First-principles data

PBEsol gives Hf2N (space group P42/mnm) a formation energy per atom of -1.34 eV atom⁻¹.

optB88-vdW predicts that ZrRuIr2 (space group P4/mmm) has a formation energy per atom of -0.61 eV atom⁻¹.

SevenNet-0+D3(BJ) (machine-learned potential) predicts that AsOF (space group P21) (P1 starting geometry) has a formation energy per atom of -1.62 eV atom⁻¹.

r2SCAN+rVV10 predicts that MnVCl4I2 (space group C2/m) has a formation energy per atom of -1.31 eV atom⁻¹.

PBEsol gives MnRh2Se4 (space group C2/m) a formation energy per atom of -0.41 eV atom⁻¹.

PET-OMat-S (machine-learned potential) predicts that Pu2Co (space group P-62m) (remark: doubtful: it relaxed to a cell whose proportions differ from the given one's by over 8%) has a formation energy per atom of -0.08 eV atom⁻¹.

PET-OMat-S (machine-learned potential) gives Fe2Cu4Al5In3 (space group C2) a formation energy per atom of -0.04 eV atom⁻¹.

rev-vdW-DF2 gives GeS2 (space group Pa-3) a formation energy per atom of -0.08 eV atom⁻¹. When GeS2 (P21/c) is measured, the formation enthalpy is -125 kJ/mol (at 298 K, by fluorine bomb calorimetry).

PBEsol predicts that Ta6W5Al (space group Immm) has a formation energy per atom of -0.10 eV atom⁻¹.

LDA gives MgHgBeS3 (space group P3m1) a formation energy per atom of -0.88 eV atom⁻¹.

SevenNet-l3i5+D3(BJ) (machine-learned potential) gives NaScPb2O6 (space group R3) a formation energy per atom of -1.72 eV atom⁻¹.

PET-MAD-S 1.6 (machine-learned potential) predicts that BePb3S4 (space group P-43m) has a formation energy per atom of -0.55 eV atom⁻¹.

PBEsol predicts that HgMn6Se7 (space group I-4m2) has a formation energy per atom of -0.18 eV atom⁻¹.

r2SCAN gives Hf3SnO8 (space group P-4m2) a formation energy per atom of -3.34 eV atom⁻¹.

r2SCAN predicts that Zr2RuSi3 (space group P63/mmc) has a formation energy per atom of -0.79 eV atom⁻¹.

PBEsol predicts that NiPd3InSb (space group P3m1) has a formation energy per atom of -0.33 eV atom⁻¹.

r2SCAN gives Fe2Al3Si (space group Fd-3m) a formation energy per atom of -0.25 eV atom⁻¹.

r2SCAN-L predicts that Ga3Se4 (space group R-3m) (remark: doubtful: it includes the strain energy of another functional's geometry) has a formation energy per atom of -0.49 eV atom⁻¹.

PBEsol predicts that Ru3Ir2Co5 (space group P3m1) has a formation energy per atom of 0.09 eV atom⁻¹.

r2SCAN gives V2FeIr3 (space group Cmmm) (remark: doubtful) a formation energy per atom of -0.48 eV atom⁻¹.

r2SCAN gives Ba2NiI (space group P21/m) (remark: doubtful: it includes the strain energy of another functional's geometry) a formation energy per atom of -0.79 eV atom⁻¹.

PBEsol gives LaMn2Sn2N (space group Cmmm) a formation energy per atom of -0.38 eV atom⁻¹.

PBEsol gives MgBAsO5 (space group P3121) a formation energy per atom of -2.01 eV atom⁻¹.

mBEEF gives CsTaF3 (space group P63/mmc) (remark: doubtful: it includes the strain energy of another functional's geometry) a formation energy per atom of -2.25 eV atom⁻¹.

r2SCAN predicts that Ca3SnF2 (space group Cmcm) has a formation energy per atom of -2.50 eV atom⁻¹.

r2SCAN+rVV10 predicts that CdSnGe2P3As (space group P1) (remark: doubtful: it includes the strain energy of another functional's geometry) has a formation energy per atom of 0.00 eV atom⁻¹.

HSE06 predicts that Ge4H8N2S2 (space group C2/c) (remark: doubtful: it includes the strain energy of another functional's geometry) has a formation energy per atom of 0.09 eV atom⁻¹.

MACE-MPA-0 (machine-learned potential) gives Zr2Rh4NiIr (space group Cmmm) a formation energy per atom of -0.67 eV atom⁻¹.

r2SCAN+D3(BJ)-ATM gives BaSr3Pt4Te4 (space group C2/m) a formation energy per atom of -1.26 eV atom⁻¹.

HSE06 predicts that IrSn (space group Pm-3m) has a formation energy per atom of 0.00 eV atom⁻¹.

PBEsol predicts that WMg6 (space group Fm-3m) has a formation energy per atom of 0.36 eV atom⁻¹.

BEEF-vdW predicts that WMo2S6 (space group P-6m2) has a formation energy per atom of -0.88 eV atom⁻¹.